G0W0 with spin-orbit coupling gives guanajuatite (Bi2Se3) a theoretical band gap of 1.0 eV. Experimentally, Bi2Se3 (tetradymite, R-3m) has a band gap of 0.27 eV (298 K).

PBEsol+DMFT at 600 K with a fixed double counting gives Ta3Fe6ZnGeSb in #44 (double counting: fixed, bands: pbesol, kelvin: 600) a magnetic-ion PDOS normalized to the total DOS at the poorer DMFT gap edge (0 when the gap is absent or determined by a wide band) of 0.00 %.

DFT-r2SCAN gives Sn3Si3Bi in #164 a heat of formation of 0.2 eV per atom.

r2SCAN+U predicts that CaCr2O4 in C2/m has a heat of formation of -2.7 eV per atom. When CaCr2O4 (Pnma) is measured, the formation enthalpy is -1830 kJ/mol (298 K, thermochemical tables).